Computed values

Formula, Space group, System, Functional, Calculated energy band gap [eV], experiment
NiCl2, -, two-dimensional (2D) nanosheet, DFT-PBEsol, 0.90, -
RuS2, "Pa-3, #205", fixed RuSe2 cell, DFT-HSE06, 1.64, unstrained RuS2 (Pa-3): band gap = 1.3 eV (indirect)
TiCrN2, "P4/mmm, #123", fixed CrZrN2 cell, DFT-PBE, 0.00, -
Mo2CrN3, R32, -, DFT-PBE, 0.00, -
Hf2Ba2O5S, "Pmmm, #47", -, PBE0@PBE, 4.33, -
rock-salt CaSe, -, -, RPBE, 2.39, band gap = 3.85 eV
Pb2ZrTiO6, P4/mmm, at 2.5 GPa, DFT-PBEsol, 1.60, -
SnSiO4, "P2_1, #4", -, DFT-PBE, 2.77, -